{"formula": "ZrSnSe3", "sg": "Pnma", "case": "(100) surface", "xc": "r2SCAN+rVV10", "γ_surf [J m-2]": 0.3}
{"formula": "Br2CSc2", "sg": "P3m1", "xc": "r2SCAN+rVV10", "volume [Å³/atom]": 20}
{"formula": "Al12HTb3Th3", "sg": "P3m1", "case": "without spin polarization", "xc": "r²SCAN", "ΔEf [eV per atom]": -0.5}
{"formula": "(103)-oriented Ac2O2Te surface", "sg": "I4/mmm", "xc": "r2SCAN+rVV10", "E_vac − E_VBM [eV]": 3.6}
{"formula": "B6HTi3", "sg": "P31m", "xc": "r²SCAN", "crystal density [g/cm³]": 4.42, "cohesive energy per atom [eV per atom]": 6.17, "DOS(EF) [per eV per atom]": 0.225}
{"formula": "Heusler GaNi2Zr", "xc": "GGA-PBE", "volume [Å³/atom]": 14, "lab value": "volume = 14.21 Å³/atom (diffraction)"}
{"formula": "BrClTi", "sg": "P-3m1", "case": "without spin polarization", "xc": "HSE06+D3", "volume [Å³/atom]": 20}
{"formula": "AlAs grown at 900 °C with anion share 0.75, incorporating 50% GaAs and 10^20.1 mercury atoms per cm³", "xc": "VASP (PBEsol)", "remark": "in holes, at the solubility limit", "log₁₀ of the upper limit on doping in cm⁻³": 18.45}
{"formula": "SrCa2Sb2", "sg": "P-3m1", "xc": "r²SCAN", "volume [Å³/atom]": 36}
{"formula": "Si: the Si(001) surface with 1 B and 2 Ga added, structure 187787", "xc": "r²SCAN", "energy relative to the initial configuration [eV]": -3.40}
{"formula": "Al2LuO6Y", "sg": "R3", "xc": "G0W0 from r2SCAN", "min. Eg^dir (G0W0, r2SCAN start) [eV]": 8.12, "Eg,dir − Eg (G0W0 on r2SCAN) [eV]": 0.03}
{"formula": "KLiPt", "sg": "P4/nmm", "xc": "HSE", "calculated min. direct gap [eV]": 1.24}
{"formula": "N4Si2Zr", "sg": "P-3m1", "xc": "r2SCAN+rVV10", "ΔEf [eV per atom]": -1.3}
{"formula": "structure with chemical formula SiHFBr2", "xc": "r2SCAN-D4", "lattice binding energy [kJ mol⁻¹]": 42.4, "molar volume Vm [cm³/mol]": 72.8, "ρ_calc [g/cm³]": 2.86}
{"formula": "spinel magnesium thioaluminate", "xc": "r²SCAN", "ΔEf [eV per atom]": -1.4}
{"formula": "(0001)-oriented BaLu2Rh6 surface", "sg": "P-3m1", "case": "different surface termination", "xc": "GGA-PBE", "γ_surf [J m-2]": 0.6}
{"formula": "(001)-oriented Au5CdTi surface", "sg": "Cm", "xc": "r²SCAN", "remark": "on the Au side of (001), nearest to Au", "ΔE‡_diss from H2(g) (r²SCAN) [eV]": 0.43, "r2SCAN saddle-point energy for H2 dissociation [eV]": 0.34, "r2SCAN dissociative adsorption energy of H2 (adjacent fragments) [eV]": 0.13}
{"formula": "HgSO4 (mercury(II) sulfate)", "sg": "I41/amd", "xc": "r2SCAN+rVV10", "volume [Å³/atom]": 13, "lab value": "HgSO4 (Pmn21): volume = 12.59 Å³/atom (diffraction)"}
{"formula": "As2O6Pb", "sg": "P63/mcm", "xc": "r²SCAN", "volume [Å³/atom]": 13}
{"formula": "C4Mg2N2Zr5", "sg": "P-3m1", "xc": "r²SCAN", "volume [Å³/atom]": 14}
{"formula": "tetragonal caesium lead bromide", "xc": "r2SCAN+rVV10", "volume [Å³/atom]": 40, "lab value": "CsPbBr3 (Pnma): volume = 39.83 Å³/atom (diffraction)"}
{"formula": "(010)-oriented AlLa2Si2 surface", "sg": "Cmcm", "xc": "r²SCAN", "work function [eV]": 2.4}
{"formula": "TaWB2", "sg": "Amm2", "xc": "r²SCAN", "magnetic moment [μB/atom]": 0.0}
{"formula": "Cu2La2O6Sr", "sg": "I4/mmm", "xc": "r²SCAN", "calculated band-gap energy [eV]": 0.6}
{"formula": "HfS2 (hafnium(IV) sulfide)", "sg": "P63mc", "xc": "vdW-DF-cx", "energy barrier for interlayer sliding [meV Å⁻²]": 1.06, "interlayer slip barrier (harder-to-shear interface if there are two) [meV Å⁻²]": 1.06}
{"formula": "ClF3Sn", "sg": "I4mm", "xc": "r2SCAN+rVV10", "ΔEf [eV per atom]": -2.3}
{"formula": "NV⁻ in 3C-SiC with cap Ge+Ge at (0, +0.6, 0)% strain, 2.955% ¹³C and 0.5% ²⁹Si", "xc": "r2SCAN hyperfine tensors", "number of nuclear memory qubits per defect": 0.461}
{"formula": "LaSnTe3", "sg": "P21/c", "xc": "GGA-PBEsol", "ΔEf [eV per atom]": -0.9}
{"formula": "Ge4MgRh6", "sg": "P-6m2", "xc": "r²SCAN", "ΔEf [eV per atom]": -0.6}
{"formula": "BeOs2", "sg": "I4/mcm", "xc": "GGA-PBE", "volume [Å³/atom]": 12}
{"formula": "(105)-oriented CuPdPt surface", "sg": "I4mm", "xc": "r²SCAN", "γ_surf [J m-2]": 1.8}
{"formula": "Th3N2Te2F2", "sg": "P-3m1", "xc": "r²SCAN", "ΔEf [eV per atom]": -2.5}